Simulation summary

With DFT (r2SCAN), we obtain for TlInAl₂Po₄ [I422, no. 97] a formation energy of -0.32 eV/atom.
Calculations on PdRh₂Se₄ [Fd3̄m, no. 227] with hybrid DFT (HSE06) yield a formation energy of -0.57 eV/atom.
Calculations on Cd2Zn2S3Se [Fmm2] with hybrid DFT (HSE06) (remark: doubtful: it includes the strain energy of another functional's geometry) yield a formation energy of -0.85 eV/atom.
Measurements on Cs2NaYCl6 (Fm-3m) find a formation enthalpy of -2400 kJ/mol (ideal cryolite (elpasolite), cubic, single crystal, 298 K, solution calorimetry with thermochemical cycle). Calculations on double perovskite Cs₂NaYCl₆ with SevenNet-0 (machine-learned potential) yield a formation energy of -2.23 eV/atom.
With r2SCAN+D3(BJ), we obtain for TaMoSe₄ [C2/m, no. 12] a formation energy of -0.83 eV/atom.
Calculations on Fr₂ThI₆ [P3̄m1, no. 164] with hybrid DFT (HSE06) yield a formation energy of -1.66 eV/atom.
Calculations on Ga₂Al₃AsSb₄ [Cm, no. 8] with r2SCAN+D3(BJ)-ATM yield a formation energy of -0.27 eV/atom.
With SG4, we obtain for Sr₃In₄Ge₂ [C2/m, no. 12] (remark: doubtful: it includes the strain energy of another functional's geometry) a formation energy of -0.45 eV/atom.
Calculations on K₂MnCl₆ [Fm3̄m, no. 225] with DFT-PBEsol yield a formation energy of -1.47 eV/atom.
With MS-B86bl, we obtain for InAl₄As₃Sb₂ [Cm, no. 8] (remark: doubtful: it includes the strain energy of another functional's geometry) a formation energy of -0.33 eV/atom.
Calculations on MoPt₂Cu [P4/mmm, no. 123] with DFT (LDA) (remark: doubtful: it includes the strain energy of another functional's geometry) yield a formation energy of -0.30 eV/atom.
With DFT-PBEsol, we obtain for Hf₂Zr₃C₂N₃ [I4/mmm, no. 139] a formation energy of -1.59 eV/atom.
With DFT (r2SCAN), we obtain for CdBiO₃ [R3, no. 146] a formation energy of -1.15 eV/atom.
Calculations on Mn4Cr3Ru [Pmmm] with DFT-PBEsol (remark: doubtful) yield a formation energy of 0.09 eV/atom.
Calculations on Sb4SeTe5 [Imm2] with SG4 (remark: doubtful: it includes the strain energy of another functional's geometry) yield a formation energy of -0.02 eV/atom.
With DFT-PBEsol, we obtain for SrAuSn2 [Cmcm] a formation energy of -0.61 eV/atom.